Within r²SCAN+rVV10, Li2PbSnTe3 (space group R-3m) is found to have a density of 5.97 g/cm³, an energy above competing phases of 15 meV/atom and a cohesive energy of 3.19 eV/atom.
Within r2SCAN, zinc-blende CdS is found to have a volume of 25 Å³ per atom. Experiment gives it a volume of 24.81 Å³/atom (diffraction).
Cu$_{2}$Mg$_{2}$Hg$_{3}$CdGa$_{2}$Te$_{10}$(101) (space group C2) was studied in r²SCAN+rVV10, where its surface energy equals 0.4 J/m².
Within r2SCAN, ScGa$_{3}$HO$_{5}$ (space group C2/m) (temperature: 300) is found to have a lattice thermal conductivity in its best direction at 300 K by the Boltzmann equation in r2SCAN of 23.21 W/(m K), a mean lattice thermal conductivity with one isotope of each element at 300 K by the Boltzmann equation in r2SCAN of 12.29 W/(m K), a share of the heat-carrying phonons' scattering that is by four-phonon collisions at 300 K by the Boltzmann equation in r2SCAN of 9.2 %, a free path beyond which half of the heat is carried at 300 K by the Boltzmann equation in r2SCAN of 49.3 nm, a lattice thermal conductivity along a at 300 K by the Boltzmann equation in r2SCAN of 5.68 W/(m K) and a lattice thermal conductivity along b at 300 K by the Boltzmann equation in r2SCAN of 23.21 W/(m K).
CaRhSn2 (space group Cmcm) was studied in r2SCAN, where its mean ε2 of the transitions between bands from 800 to 2500 nm equals 25.5, its mean absorption of a small sphere in water from 700 to 1350 nm equals 8.2 μm² per μm³ and its mean absorption of a small sphere in water from 400 to 700 nm equals 17.6 μm² per μm³.
The (30-31) surface of BaAg4Zn (space group P-6m2) was studied in r2SCAN, where its surface energy equals 0.8 J/m².
TlSbSe$_{2}$ (space group C2/c) was studied in r²SCAN+rVV10, where its density equals 6.77 g/cm³, its energy above competing phases equals 21 meV/atom and its cohesive energy equals 3.01 eV/atom.
Within a model fitted to full electron-phonon transport (PBEsol, on bands fitted to HSE06's, with spin-orbit coupling), zinc-blende BeSe (space group F-43m) (carriers: holes) is found to have a best power factor with holes, as a mean over directions, by a model fitted to full matrix elements of 23 μW/(cm K²).
Within phonons alone in r²SCAN, at 300 K, MgCd (space group Pmma) (spin-orbit: if heavy) is found to have a phonon-limited resistivity at 300 K of 6.46 μΩ cm and a mean free path of electrons at 300 K in r2SCAN, with any correction for spin-orbit coupling of 21.6 nm.
Within HSE06, Ca$_{2}$AlTaN$_{4}$ (space group I$\bar{4}$) (remark: without LO-TO splitting) is found to have a highest zone-center phonon of 876 cm⁻¹.
CdBe3Se4 (space group Pmn21) (carriers: holes) was studied in a thermal average over PBEsol's bands (fitted to HSE06's, with spin-orbit coupling), where its holes' conductivity mass on HSE06's bands equals 0.582 mₑ.
Within r²SCAN+rVV10, Na$_{5}$Sn$_{2}$Bi (space group P4/mmm) is found to have a width of the clear window above the lowest plasmon of 0.00 eV, a width of the hyperbolic range of photon energy of 0.00 eV, a chroma C* of 17, a lightness L* of 76, a redness a* of -4 and a yellowness b* of 16.
Ga$_{3}$OCl$_{5}$ (space group P2$_{1}$/c) was studied in HSE06, where its computed least direct gap equals 5.09 eV.
LiAu$_{2}$ (space group R$\bar{3}$m) was studied in rev-vdW-DF2, where its magnetic moment equals 0.0 μB per atom.
KB6 (space group Pm-3m) was studied in r²SCAN, from the optical spectrum, where its plasma energy of the free electrons equals 4.57 eV.
LiLuMg$_{12}$Se$_{13}$S (space group P3m1) (gap: G0W0, wavelength: 589, thickness: 500) was studied in r²SCAN with independent particles and G0W0's gap, where its spread of the onset of absorption between polarisations equals 1.98 eV, its absorption coefficient at 589 nm equals 0.00 per μm, its limiting solar efficiency of a film 500 nm thick equals 4.9 % and its electronic permittivity by independent particles equals 5.26.